Calculated properties

LAK run on C1 N1 Zr3 (R3c), +3.6% biaxial strain parallel to (0001) finished: V/N = 16 Å^3/atom
CHGNet 0.3.0 (machine-learned potential) run on cesium aluminate (Fd-3m) finished: V/N = 17 Å^3/atom; vs experiment: volume 16.60 Å³/atom (diffraction)
r2SCAN+D3(BJ) run on Mo1 S2 Se2 W1 (P-6m2), +0.5% biaxial strain parallel to (0001) finished: V/N = 19 Å^3/atom
optB88-vdW run on Cr1 N2 Nb1 (P-6m2) finished: V/N = 10 Å^3/atom
rigid-ion Morse (force field) run on monoclinic ZrO2 (P21/c), -0.8% biaxial strain in the (100) plane finished: V/N = 12 Å^3/atom; vs experiment: unstrained ZrO2 (P21/c): volume 11.72 Å³/atom (diffraction)
PET-MAD-S 1.6 (machine-learned potential) run on Al1 In3 N4 (Cm) finished: V/N = 14 Å^3/atom
PET-OMat-S (machine-learned potential) run on Co1 Fe1 Ni6 (Fm-3m) finished: V/N = 11 Å^3/atom
r2SCAN run on face-centered cubic gold, -1.5% biaxial strain parallel to (001) finished: V/N = 17 Å^3/atom; vs experiment: unstrained Au (Fm-3m): volume 16.96 Å³/atom (diffraction)
WC run on In1 N6 Sc5 (C2/m), -0.5% biaxial strain parallel to (100) finished: V/N = 11 Å^3/atom
PBEsol run on C12 Th1 (Fm-3m) finished: V/N = 7 Å^3/atom
LDA run on Ge2 Ti1 V1 (P-6m2) finished: V/N = 14 Å^3/atom
PET-MAD-S 1.6 (machine-learned potential) run on Ge3 Mo5 (I4/mcm), -0.8% biaxial strain parallel to (001) finished: V/N = 15 Å^3/atom
PBEsol run on LiNbO3-type manganese metastannate, +2% biaxial strain parallel to (0001) finished: V/N = 12 Å^3/atom; vs experiment: unstrained MnSnO3 (R-3): volume 12.02 Å³/atom (diffraction)
PBEsol run on Hf1 N6 Zr5 (Cm), -0.8% biaxial strain parallel to (001) finished: V/N = 12 Å^3/atom
LDA run on In2NAs (R3m) finished: V/N = 21 Å^3/atom
rigid-ion Morse (force field) run on Ca2 O6 Ti1 Zr1 (I4/m) finished: V/N = 12 Å^3/atom
LDA run on C1 Ge1 Si1 Sn1 (R3m), uniaxial strain ε = -1% along [0001] finished: V/N = 18 Å^3/atom
PET-MAD-S 1.6 (machine-learned potential) run on Al1 Ga1 Sb2 (P3m1), uniaxial strain ε = -0.75% along [11-20] finished: V/N = 29 Å^3/atom
PBEsol run on R8 Si (R-3), +0.5% biaxial strain in the (0001) plane finished: V/N = 18 Å^3/atom; vs experiment: unstrained Si (Fd-3m): volume 20.02 Å³/atom (diffraction)
PBE run on Al1 Cu1 Hf1 Zr1 (F-43m) finished: V/N = 18 Å^3/atom
r2SCAN run on lithium scandium tetrafluoride (R-3m) finished: V/N = 11 Å^3/atom
PET-OMat-S (machine-learned potential) run on Cd1 Mg1 O4 Zn2 (P3m1) finished: V/N = 13 Å^3/atom
PBE run on Ag2 Se4 Si1 Zn1 (P1) finished: V/N = 25 Å^3/atom
PET-OMat-S (machine-learned potential) run on N3 Ta1 V1 W1 (Amm2) finished: V/N = 10 Å^3/atom